PBEsol+D3(BJ) run on intermetallic SrMgIn2Al (space group I-4m2, No. 119) finished: atomic volume = 24.5 A^3/atom
r2SCAN run on Ga4N2PAs (space group I-42m, No. 121) finished: atomic volume = 15.9 A^3/atom
r2SCAN run on titanium oxide (Ti6O) (space group P-31m, No. 162), +1.2% uniaxial strain along [0001] finished: atomic volume = 15.3 A^3/atom [measured: unstrained Ti6O (P-31m): volume = 15.43 Å³/atom (diffraction)]
r2SCAN run on RbBiOTe (space group R3m, No. 160) finished: atomic volume = 27.2 A^3/atom
r2SCAN run on ordered In0.5Al0.5P0.5Sb0.5 (space group Pmm2, No. 25), at 2 GPa finished: atomic volume = 26.4 A^3/atom
r2SCAN run on Zn3HgS4 (space group Amm2) finished: atomic volume = 22.1 A^3/atom
HSE12s run on CaYSeS (space group R3m, No. 160) finished: atomic volume = 23.1 A^3/atom
PET-MAD-S 1.6+D3(BJ) (machine-learned potential) run on lithium lanthanum arsenide (Li3LaAs2) (space group P-3m1, No. 164) finished: atomic volume = 18.7 A^3/atom
ωB97X run on K2ZnSiTe4 (space group I-42m, No. 121) finished: atomic volume = 33.3 A^3/atom
LDA run on intermetallic AlPd2Cu (space group Fm-3m, No. 225) finished: atomic volume = 13.0 A^3/atom
PBEsol run on intermetallic MgIn (space group P4/mmm, No. 123) finished: atomic volume = 22.5 A^3/atom [measured: volume = 23.03 Å³/atom (diffraction)]
r2SCAN+rVV10 run on ordered MoSSe0.5Te0.5 (space group P3m1, No. 156) finished: atomic volume = 20.4 A^3/atom
mBEEF run on scandium tin nitride (Sc6Sn2N) (space group Fm-3m, No. 225) finished: atomic volume = 20.2 A^3/atom
MS2 run on Ga2GeTe (space group I-42d), at 4 GPa finished: atomic volume = 24.8 A^3/atom
MACE-MPA-0 (machine-learned potential) run on intermetallic CoPt4Ni (space group P4/mmm, No. 123) finished: atomic volume = 14.3 A^3/atom
vdW-DF3-opt1 run on rocksalt SnTe, -1.5% uniaxial strain along [001] finished: atomic volume = 31.1 A^3/atom [measured: unstrained SnTe (Fm-3m): volume = 31.45 Å³/atom (diffraction)]
HSE06 run on VW2B2 (space group P4/mbm) finished: atomic volume = 10.7 A^3/atom
LDA run on In2Ga2P3As (space group Cmm2) finished: atomic volume = 22.8 A^3/atom
AM05 run on Au (space group R-3m, No. 166) finished: atomic volume = 17.0 A^3/atom [measured: Au (Fm-3m): volume = 16.88 Å³/atom (293 K, diffraction)]
OFR2 run on lanthanum tin oxide (La3SnO) (space group Pm-3m, No. 221), +1.6% biaxial strain in the (001) plane finished: atomic volume = 25.6 A^3/atom
PBEsol+D3(BJ)-ATM run on CsTaF3 (space group Pm-3m) finished: atomic volume = 15.8 A^3/atom
r2SCAN+rVV10 run on copper platinum fluoride (CuPtF6) (space group R-3, No. 148) finished: atomic volume = 11.7 A^3/atom [measured: CuPtF6 (P-1): volume = 12.28 Å³/atom (diffraction)]
HISS run on intermetallic CaLaPdZn2 (space group C2, No. 5) finished: atomic volume = 23.1 A^3/atom
LDA run on ordered ZnS0.8Se0.2 (space group R3m, No. 160) finished: atomic volume = 19.3 A^3/atom
HISS run on Ba2Cd2Au4ZnAg (space group C222, No. 21) finished: atomic volume = 25.2 A^3/atom
r2SCAN run on V2W2CN (space group I-4m2, No. 119) finished: atomic volume = 11.3 A^3/atom
PET-OMat-S (machine-learned potential) run on V3Fe (space group Pm-3n) finished: atomic volume = 12.5 A^3/atom
r2SCAN+D3(BJ) run on Rb2NaTcO4 (space group I-4) finished: atomic volume = 17.9 A^3/atom
GFN1-xTB (tight binding) run on cubic TiS2 finished: atomic volume = 18.8 A^3/atom [measured: TiS2 (C2/m): volume = 39.12 Å³/atom (diffraction)]
r2SCAN run on Cd2Zn4S2TeSe3 (space group C2) finished: atomic volume = 24.5 A^3/atom
PBEsol run on MgFeNi2C (space group P4/mmm), -1% uniaxial strain along [100] finished: atomic volume = 10.5 A^3/atom
vdW-DF-cx run on potassium silver fluoride (KAgF6) (space group R-3m, No. 166), at 1.5 GPa finished: atomic volume = 14.5 A^3/atom